Simulation summary

crystal	space group	case	method	result	experiment
tetragonal tungsten(VI) oxide	P4/ncc	-	GGA-PBEsol	a-axis lattice constant 5.272 Å; unit cell dimension c 7.833 Å; D_calc 7.073 g/cm^3; nearest-neighbor distance averaged over all atoms 1.837 Å; min. O–1NN distance 1.772 Å; distance from oxygen to the furthest atom in its first coordination sphere 1.902 Å	a = 5.288, c = 7.863 Å (diffraction); WO3 (P21/c): density 7.16 g/cm³ (crystalline, approximate)
CaSn2ZnSe4	P4mm	-	rev-vdW-DF2	a-axis lattice constant 5.116 Å; unit cell dimension c 7.911 Å; D_calc 5.282 g/cm^3; nearest-neighbor distance averaged over all atoms 2.752 Å; min. Ca–1NN distance 2.966 Å; distance from calcium to the furthest atom in its first coordination sphere 2.966 Å	-
In3GaS4	I422	-	GGA-PBEsol	a-axis lattice constant 7.532 Å; unit cell dimension c 6.500 Å; D_calc 4.886 g/cm^3; nearest-neighbor distance averaged over all atoms 2.671 Å	-
SnZnSSe	P-6m2	at 4 GPa	rev-vdW-DF2	a-axis lattice constant 3.786 Å; unit cell dimension c 16.06 Å; D_calc 4.918 g/cm^3; nearest-neighbor distance averaged over all atoms 2.463 Å	-